When Cd5SSe3Te (space group No. 44) is calculated with hybrid DFT (HSE06), the computed band gap is 1.4 eV. When intermetallic TaMo5 (space group No. 65) (under biaxial strain of -1% in the (001) plane) is calculated with r²SCAN+SOC, the computed band gap is 0.0 eV. Experiment gives unstrained BP (adamantine, F-43m) a band gap of 2.0 eV (300 K). When wurtzite BP (uniaxially strained by +1.6% along [11-20], zero transverse strain) is calculated with vdW-DF3-opt2, the computed band gap is 0.9 eV. When gallium niobium oxide (GaNbO4) (space group No. 216) is calculated with DSH, the computed band gap is 9.2 eV. We ran DFT-PBEsol on chalcopyrite-type CuPN2 and found that its computed band gap is 1.8 eV. When AlAgSO5 (space group No. 15) is calculated with AM05, the computed band gap is 2.6 eV. When intermetallic OsAu5 (space group No. 65) is calculated with r²SCAN+rVV10, the computed band gap is 0.0 eV. We ran DFT-PBEsol on MgLuScIn (space group F-43m) and found that its computed band gap is 0.0 eV. As measured, Cd0.75Hg0.25Te (alloy, F-43m) has an optical gap of 1.03 eV (film, electrodeposited, annealed at 300 C, optical absorption). When cadmium mercury telluride (Cd3HgTe4) (space group No. 160) (at a pressure of 2 GPa) is calculated with HSE12, the computed band gap is 1.3 eV. We ran optB88-vdW on intermetallic W2NiPt (space group No. 47) and found that its computed band gap is 0.0 eV. Measurements on unstrained ZrTiO4 (alloy, Pbcn) find a band gap of 3.65 eV (diffuse reflectance at room temperature). When zirconium titanium oxide (ZrTiO4) (space group No. 5) (+3% biaxial strain in (001), no Poisson relaxation) is calculated with GW (G0W0@PBE), the computed band gap is 4.7 eV. We ran HISS on hafnium niobium zinc carbide (HfNbZnC) (space group No. 164) and found that its computed band gap is 0.0 eV.